Calculated properties

We ran DFT-r2SCAN on Al4LaSb5 (space group P3m1) and found that its V/N is 31.0 A^3/atom.
We ran DFT-r2SCAN on MgSc5B4N4 (space group R-3m) and found that its density ρ is 3.81 g/cm³, its decomposition energy (negative if stable) is 79 meV atom⁻¹, its cohesive energy is 6.11 eV atom⁻¹ and its DOS at EF is 0.08 per eV per atom.
We ran AMSET, without screening, in r²SCAN with spin-orbit coupling on WYBaKO6 (space group F-43m) (temperature: 900, carriers: electrons, doping: 19) and found that its AMSET-calculated electron mobility μe at 900 K is 3 cm²/(V s), its Seebeck coefficient calculated with AMSET at 900 K and an electron concentration of 10¹⁹ cm⁻³ is -542 μV K⁻¹ and its maximum n-type power factor at 900 K (AMSET) is 9.1 μW/(cm K²).
When Ca5SnSi2O8I4 (space group P1) is calculated with DFT-r2SCAN, the V/N is 21.4 A^3/atom.
We ran Boltzmann equation in r²SCAN+rVV10 on LiIn3GaP3TeS (space group P2) and found that its off-diagonal fraction κOD/κL at 300 K (BTE, r2SCAN) is 0.97 %, its κ_lat anisotropy (most conductive over least conductive direction) at T = 300 K in r2SCAN with a dispersion correction is 2.6, its κ_lat along the lowest-conductivity axis (T = 300 K, r2SCAN+rVV10) is 4.60 W/(m·K), its mean phonon Γ/ω (r2SCAN+vdW, 300 K) is 0.6 % and its κl,avg (300 K, phonon BTE, r2SCAN) is 9.28 W/(m·K).
We ran DFT-r2SCAN on Cu2Ba3Li2KPo2Te6 (space group Cmm2) (wavelength: 633, thickness: 10) and found that its reflectivity difference ΔR between polarisations at λ = 633 nm is 11 points and its redness minus yellowness (a* − b*) is 27.
In experiments on TaSi2 (P6222), the density is 9.14 g/cm³ (given as specific gravity). When TaSi2 (space group Fddd) is calculated with DFT-r2SCAN, the density ρ is 9.02 g/cm³, the decomposition energy (negative if stable) is 32 meV atom⁻¹, the cohesive energy is 6.19 eV atom⁻¹ and the DOS at EF is 0.23 per eV per atom.
We ran r²SCAN+U on Nb2CuO6 (space group P2_1/c) and found that its E_f is -2.49 eV atom⁻¹.
We ran r²SCAN, with independent particles on Y3O (space group R-3c) and found that its k (film, λ = 365 nm) is 1.86 and its refractive index n of the film at 365 nm is 1.82.
We ran DFT-HSE06 on CaSiTeO6 (space group P312) and found that its calculated E_gap is 5.47 eV.
When MoInN2 (space group P3m1) (spin-orbit: if heavy) is calculated with DFT-r2SCAN, the logarithmic average phonon frequency ω_log in r2SCAN, including any spin-orbit correction is 36.9 meV, the r2SCAN London penetration depth λL in the clean limit, including any SOC correction is 69 nm, the clean-limit coherence length (r2SCAN, with any SOC correction) is 47 nm, the superconducting gap variation across the Fermi surface (r2SCAN, SOC-corrected where applicable) is 51 % and the r2SCAN λ⟨ω²⟩ with spin-orbit correction where applied is 1821 meV².
We ran r²SCAN+rVV10 on ZnB2S4 (space group I-4) and found that its density ρ is 3.29 g/cm³, its decomposition energy (negative if stable) is 5 meV atom⁻¹ and its cohesive energy is 4.41 eV atom⁻¹.
Measurements on Pd3Fe (atomically ordered cubic (Cu3Au type), Pm-3m) find a bulk modulus of 183 GPa (high-pressure powder neutron diffraction). When Pd3Fe (space group I4/mmm) is calculated with DFT-r2SCAN, the compression modulus is 184 GPa.
We ran DFT-r2SCAN on CdGe6Si2S (space group R3m) and found that its E_f is -0.12 eV atom⁻¹.
We ran phonons at Γ and the response to a field (r²SCAN) on FeNbSb (space group F-43m) (temperature: 300, bands: hse06, carriers: electrons, doping: 19) and found that its DC dielectric constant specified in the AMSET settings is 40.9 and its effective polar phonon energy is 44 meV.
We ran DFT-HSE06 on Ti3CrCu3HoO12 (space group R-3) (temperature: 300) and found that its fractional four-phonon scattering rate Γ4/Γ_tot of heat-carrying phonons at 300 K from the HSE06 Boltzmann transport equation (BTE) is 16.0 % and its cutoff MFP giving half of the total lattice thermal conductivity at 300 K by the BTE with the HSE06 hybrid functional is 3.4 nm.
We ran DFT-r2SCAN on the (103) surface of Pt10Zn7Ga3 (space group Pmm2) and found that its E_surf is 1.36 J m-2.
When Cr3CN2 (space group P-62m) is calculated with DFT-r2SCAN, the density ρ is 6.77 g/cm³, the cohesive energy is 4.97 eV atom⁻¹ and the DOS at EF is 0.354 per eV per atom.
We ran r²SCAN+rVV10 on Ti2Te2S (space group R-3m) and found that its density ρ is 5.76 g/cm³, its decomposition energy (negative if stable) is 36 meV atom⁻¹, its cohesive energy is 4.72 eV atom⁻¹ and its DOS at EF is 0.28 per eV per atom.
We ran r²SCAN+rVV10 on Cd3MgSe4 (space group P-43m) (temperature: 300) and found that its κph ∥ c (300 K, BTE, r2SCAN) is 4.76 W/(m·K).
We ran the Bethe-Salpeter equation for an X-ray absorption spectrum (on r²SCAN's bands) on OF7P (space group P-1) and found that its σ_abs at the first O K-edge XAS peak (BSE) is 10.26 Mb.
When PdGaO2 (space group P63/mmc) is calculated with DFT-r2SCAN, the calculated E_gap is 0.00 eV.
We ran DFT-r2SCAN on W2Si3O12 (space group R-3c) and found that its total magnetic moment per atom is 0.00 μB per atom.
When GaAl3P2S3 (space group P21) is calculated with r²SCANh, the total magnetic moment per atom is 0.00 μB per atom.